We ran LDA on BeCu2Br4 in I-42m and found that its average electronic part of the relative permittivity is 4.437, its zero-frequency electronic refractive index (directional average) is 2.106 and its signed birefringence (nε − nω) is -0.016.
When Mn3V2O8 in P-1 is calculated with PBE0, the largest on-site spin moment is 4.535 μB. Experimentally, Mn3V2O8 (Cmce) has an ordered moment of 3.9 μB (for Mn, 3.04 K, neutron powder diffraction).
When Ni2CuGa in P4/mmm is calculated with PBEsol, the D(E) averaged from about 0.2 eV below to about 0.2 eV above EF is 0.310 states/eV per atom, the Voigt–Reuss–Hill shear modulus is 84.44 GPa, the E_VRH is 221.0 GPa, the C11 is 277.7 GPa, the C12 is 130.8 GPa and the C13 is 167.2 GPa.
When Ti2Pt2AlSb in I-42d is calculated with PET-OMat-S (machine-learned potential), the Voigt–Reuss–Hill shear modulus is 60.08 GPa, the E_VRH is 157.2 GPa, the C11 is 200.2 GPa, the C12 is 107.7 GPa, the C13 is 104.6 GPa and the C33 is 196.6 GPa.